orthorhombic Cd9Li (Pmmm) | DFT (PBEsol) | electronic DOS in a window of about ±0.2 eV centered on the Fermi energy 0.323 states/eV per atom
Tl3AsS3 (R3m), -0.8% biaxial strain in the (0001) plane | HSE06@PBE | calculated minimum direct band gap 1.274 eV
tetragonal ZrNbPt2Pd4 (P4/mmm) | TM | electronic DOS in a window of about ±0.2 eV centered on the Fermi energy 0.903 states/eV per atom
rhombohedral NaBi2TaO6 (R3), 50% unlike-species pairs, R3 ordering | HSEsol | calculated band gap 3.8 eV
tetragonal Co3Ni5 (I-4m2) | MACE-MPA-0 (machine-learned potential) | enthalpy of formation 0.0 eV atom⁻¹
orthorhombic V5W3Pd4 (Imm2) | DFT (r2SCAN) (remark: doubtful: the average over energy may be far from the value at the Fermi level itself, and can even change the other way) | electronic DOS in a window of about ±0.4 eV centered on the Fermi energy 0.786 states/eV per atom
Ir2NiAg3 (C2/m) | hybrid DFT (HSE06) | enthalpy of formation 0.4 eV atom⁻¹
tetragonal FeAu5Ag2 (I4/mmm) | DFT (PBEsol) | elastic modulus C44 54.28 GPa | Poisson's ratio νH in the Hill approximation 0.403 | polycrystalline longitudinal elastic wave velocity vl 3.550 km s⁻¹ | transverse acoustic velocity vT in polycrystalline form 1.434 km s⁻¹ | Debye temperature from elastic constants 190.6 K
hexagonal NbMoIr6 (P-6m2), +0.8% [1-100] uniaxial strain | DFT (r2SCAN) | volume per atom 15 A^3/atom
tetragonal Ti2CrN3 (I4/mmm), (001) in-plane biaxial strain of -0.75% | DFT (LDA) | volume per atom 9 A^3/atom
LiIn5S4Se4 (P-42m), +2% uniaxial strain along [110], other dimensions held | hybrid DFT (HSE06) | calculated minimum direct band gap 2.053 eV
monoclinic Al7P6Sb (Cm) | r²SCANh | calculated band gap 1.3 eV
Sr3Fe2O4Br2 (I4/mmm), on the lattice of Sr3Fe2O4Cl2 | DFT (r2SCAN) | elastic modulus C13 52.57 GPa | elastic modulus C33 109.2 GPa | elastic modulus C44 50.90 GPa | maximum site-projected spin moment 3.452 μ_B | Poisson's ratio νH in the Hill approximation 0.267 | polycrystalline longitudinal elastic wave velocity vl 5.369 km s⁻¹
Ag2FeGeSe4 (Pmn21) | DFT (PBEsol) (remark: not the ground state) | cell length a 7.866 Å | lattice parameter b 7.176 Å | lattice constant c 6.742 Å | ρ 5.760 g/cm³ | mean nearest-neighbour (NN) spacing 2.425 Å
trigonal CrCdO6I (P312) | DFT (r2SCAN) | maximum site-projected spin moment 2.801 μ_B
Sc2BiS (R-3m) | DFT (PBEsol) | electronic DOS in a window of about ±0.2 eV centered on the Fermi energy 0.611 states/eV per atom | average Fermi velocity 3.931 10⁵ m/s
orthorhombic HfZrCdC (Amm2), sheared by +3.38% between the [100] and [010] axes | vdW-DF-cx | electronic DOS in a window of about ±0.2 eV centered on the Fermi energy 0.373 states/eV per atom
Si (Ia-3), +3.6% uniaxial strain along [001] | DFT (LDA) | volume per atom 18 A^3/atom; vs experimental value: unstrained Si (Ia-3): volume = 18.26 Å³/atom (diffraction)
rhombohedral Mn4GaGe3 (R3) | DFT (r2SCAN) | magnetic moment 1.2 μ_B/atom
monoclinic FeBi2F8 (C2/m), (001) in-plane biaxial strain of +1% | hybrid DFT (HSE06) | volume per atom 15 A^3/atom
C10H6Cl2N2S2 (P-1), at 4 GPa | PBEsol+D3(BJ) | volume per atom 10 A^3/atom; vs experimental value: C10H6Cl2N2S2 (P-1) at ambient pressure: volume = 12.72 Å³/atom (153 K, diffraction)
cubic NbPt (Pm-3m) | rSCAN | electronic DOS in a window of about ±0.2 eV centered on the Fermi energy 1.461 states/eV per atom | average Fermi velocity 4.521 10⁵ m/s
wurtzstannite copper zinc tin sulfide, 8 GPa | hybrid DFT (HSE06) | lowest photon energy hν with α ≥ 10 μm⁻¹ 3.326 eV | optical reflectivity at a wavelength of 589 nm 21.21 % | refractive index at 589 nm 2.697 | imaginary part of the refractive index at 589 nm 0.158 | refractive index at 193 nm 2.610 | imaginary part of the refractive index at 193 nm 1.367; vs experimental value: Cu2ZnSnS4 (I-4) at ambient pressure: refractive index = 2.694 (at 1549.8 nm, 300 K, spectroscopic ellipsometry)
trigonal Sr2MgTe3 (P-3m1) | hybrid DFT (HSE06) | calculated band gap 2.4 eV